Benchmark for Hg3CrO4S2 (P21/c)

Volume: calculated: DFT (r2SCAN) 18.74 Å³/atom | expt.: 18.27 Å³/atom (diffraction)
Density: calculated: DFT (r2SCAN) 6.93 g/cm³ | expt.: 7.14 g/cm³ (edoylerite, monoclinic, calculated from X-ray cell)